GePdPtSi in Pm, monoclinic by PET-OMat-S (machine-learned potential) -> volume 16.0 Å³ per atom
Ta5MoC3N3 in P3m1, +2% uniaxial strain along [11-20] by PET-OMat-S (machine-learned potential) -> E_strain 5.839 meV/atom, stress along the uniaxial loading direction (positive for tension) 8.458 GPa
Mo2Se3Te in P3m1, -1.5% uniaxial strain along [11-20] by HSE06@PBE -> computed smallest direct gap 1.768 eV; vs measured: Mo2Se3Te (alloy, P63/mmc): optical gap 1.42 eV (1 layer, photoluminescence peak)
In2AlPAs2 in Imm2, +4.5% shear strain between [010] and [001] by optB86b-vdW -> directionally averaged hole effective mass (harmonic mean) 0.110 m0
WNi in P4/mmm, -3.6% biaxial strain in the (001) plane, other dimensions held by DFT (PBE) -> density of electronic states g(E) within roughly 0.2 eV on either side of the Fermi level 0.944 states/eV per atom, average Fermi velocity 4.140 10⁵ m/s, E_strain 72.94 meV/atom, average in-plane stress (σxx + σyy)/2 (tensile > 0) -26.01 GPa
Ag₂As₂HgMgS₆ in P1, triclinic by DFT (PBEsol) -> directionally averaged hole effective mass (harmonic mean) 0.877 m0
Al₃As₄Ga₄Sb₃ in R3m, rhombohedral by PET-MAD-S 1.6 (machine-learned potential) -> bulk elastic modulus 58 GPa
As₂MgSi in P3m1, trigonal by DFT (PBEsol) -> volume 23.9 Å³ per atom
SrZrPt4 in F-43m, +1.5% biaxial strain in the (110) plane, other dimensions held by DFT (PBE) -> density of electronic states g(E) within roughly 0.2 eV on either side of the Fermi level 0.491 states/eV per atom
AuSi2N3 in Cmc21, +2.4% biaxial strain in the (100) plane by DFT (PBEsol) -> computed smallest direct gap 1.783 eV
P₂W in Cmc2₁, orthorhombic, uniaxial strain ε = -2.4% along [100] by PET-OMAD-S (machine-learned potential) -> volume 14.4 Å³ per atom; vs measured: unstrained P2W (Cmc21): volume 14.64 Å³/atom (diffraction)
Mo₄SeTe₇ in P3m1, trigonal, biaxially strained by +1.5% in the (0001) plane, cell otherwise fixed by rev-vdW-DF2 -> avg. NN distance rNN 2.713 Å, minimum first-shell distance around Te 2.736 Å, maximum first-shell bond length around tellurium 2.746 Å
SSn in Cmcm, orthorhombic, in the SnSe lattice by rev-vdW-DF2 -> directionally averaged hole effective mass (harmonic mean) 0.179 m0; vs measured: unstrained SSn (orthorhombic, Pnma): hole mass 0.95 m_e (density-of-states)
BaCdBiF in P4/nmm by DFT (PBEsol) (remark: doubtful: the gap is so narrow that the bands may be crossed or inverted) -> computed smallest direct gap 0.137 eV
GeInSc in F4̄3m, cubic, in the ScAuGe lattice by DFT (PBE) -> density of electronic states g(E) within roughly 0.2 eV on either side of the Fermi level 0.758 states/eV per atom, average Fermi velocity 4.691 10⁵ m/s, elastic stiffness constant C11 65.56 GPa, elastic stiffness constant C12 115.5 GPa, elastic stiffness constant C44 -38.79 GPa
BaPd2Sb2 in P4/mmm by DFT (PBEsol) -> length of lattice vector a 4.498 Å, c-axis lattice parameter 6.096 Å, mass density 7.994 g/cm^3, avg. NN distance rNN 2.868 Å, minimum first-shell distance around Sb 2.700 Å, maximum first-shell bond length around antimony 3.109 Å
AlGaIn₂N₄ in P3m1, trigonal, uniaxial strain ε = +1.6% along [112̄0] by DFT (PBE) -> directionally averaged hole effective mass (harmonic mean) 0.272 m0
CdHgZn2S4 in Cm, -3.6% biaxial strain in the (010) plane by r2SCAN meta-GGA -> volume 21.8 Å³ per atom
MgO₄Zn₃ in Pm, monoclinic, [001], [100] shear strain component = +2.25% by DFT (PBEsol) -> E_strain 0.714 meV/atom, shear stress 0.858 GPa
Mn₂O₆TiZr in R3, rhombohedral by SevenNet-0 (machine-learned potential) (remark: not the ground state) -> G_Hill 42.93 GPa, polycrystalline Young's modulus (Hill) 116.3 GPa, elastic stiffness constant C11 213.7 GPa, elastic stiffness constant C12 126.0 GPa, elastic stiffness constant C13 89.54 GPa, elastic stiffness constant C33 178.6 GPa
ilmenite NaSbO3 in R-3, +2.4% biaxial strain in the (0001) plane, other dimensions held by PET-OMAD-S (machine-learned potential) -> E_strain 13.05 meV/atom, average in-plane stress (σxx + σyy)/2 (tensile > 0) 6.298 GPa
AgLi₃ in I4/mmm, tetragonal by DFT (PBE) -> density of electronic states g(E) within roughly 0.2 eV on either side of the Fermi level 0.363 states/eV per atom, G_Hill 10.31 GPa, polycrystalline Young's modulus (Hill) 27.31 GPa, elastic stiffness constant C11 35.46 GPa, elastic stiffness constant C12 17.66 GPa, elastic stiffness constant C13 24.59 GPa
Ge₂SbScTe₅ in P3m1, trigonal, uniaxial strain ε = +0.8% along [11̄00] by rev-vdW-DF2 -> E_strain 0.335 meV/atom, stress along the uniaxial loading direction (positive for tension) 0.480 GPa
Ge₃Sn₄ in C2/m, monoclinic, biaxially strained by +2.4% in the (010) plane, cell otherwise fixed by DFT (PBE) (remark: doubtful) -> E_strain 7.648 meV/atom